DFT results

DFT-r2SCAN predicts that Zr7Ir3 (space group P63mc) has a theoretical energy band gap of 0.0 eV.

DFT-r2SCAN predicts that LuZnGaO4 (space group P2/m) has a theoretical energy band gap of 2.6 eV.

HSEsol gives indium diiodide (space group Pnna) a theoretical energy band gap of 2.3 eV.

DFT-HSE06 gives SrCrO4 (space group I41/a) a theoretical energy band gap of 3.9 eV. In the lab, SrCrO4 (P21/c) shows a band gap of 2.44 eV (powder, UV-visible diffuse reflectance).

an optimally tuned hybrid gives magnesite (magnesium carbonate) a theoretical energy band gap of 9.3 eV.

DFT-HSE06 gives RbSbS3 (space group P21) a theoretical energy band gap of 2.5 eV.

DFT-HSE06 gives CuGa3P2Se2 (space group P-4m2) a theoretical energy band gap of 1.6 eV.

DD-r²SCANH with spin-orbit coupling gives LiBe2GaSe4 (space group I-42m) a theoretical energy band gap of 3.8 eV.

DFT-HSE06 predicts that cubic RbClO4 (space group F-43m) has a theoretical energy band gap of 7.2 eV.

r²SCANh gives orthorhombic indium molybdate a theoretical energy band gap of 5.4 eV.

DFT-HSE06 predicts that AgCuIn2Te2S2 (space group C2) has a theoretical energy band gap of 0.9 eV.

DFT-r2SCAN gives Dy6IrO12 (space group R-3) (remark: 4f levels left out) a theoretical energy band gap of 1.0 eV.

DD-r²SCANH with spin-orbit coupling predicts that Cu3Ta7O19 (space group P63/m) has a theoretical energy band gap of 2.6 eV.

r²SCAN+rVV10 predicts that Ag2MoCl6 (space group R-3) has a theoretical energy band gap of 0.0 eV.

DFT-r2SCAN gives Cu2MnS3 (space group Fdd2) a theoretical energy band gap of 0.0 eV.

DFT-r2SCAN predicts that ZnTi5N6 (space group C2/m) has a theoretical energy band gap of 0.0 eV.

DFT-HSE06 predicts that RbSc(SO4)2 (space group P-3m1) has a theoretical energy band gap of 6.2 eV.

DFT-HSE06 predicts that TiV2O4 (space group Cmmm) has a theoretical energy band gap of 1.3 eV.

DFT-r2SCAN predicts that Fe2Ni9Sb (space group P4/mmm) has a theoretical energy band gap of 0.0 eV.

r²SCAN+rVV10 gives boron nitride (space group P63/mmc) a theoretical energy band gap of 4.0 eV. Experiment gives it a band gap of 5.9 eV (h-BN, approximate).

DFT-HSE06 gives Li2Ni3F8 (space group P4332) a theoretical energy band gap of 6.1 eV.

r²SCAN+rVV10 gives Th2NiC2 (space group I4/mmm) a theoretical energy band gap of 0.0 eV.

GW (G0W0 from r²SCAN) gives Al3BN4 (space group Cm) a theoretical energy band gap of 6.0 eV.

HSE06+D3 predicts that strontium hydroxychloride (space group P63mc) has a theoretical energy band gap of 6.7 eV.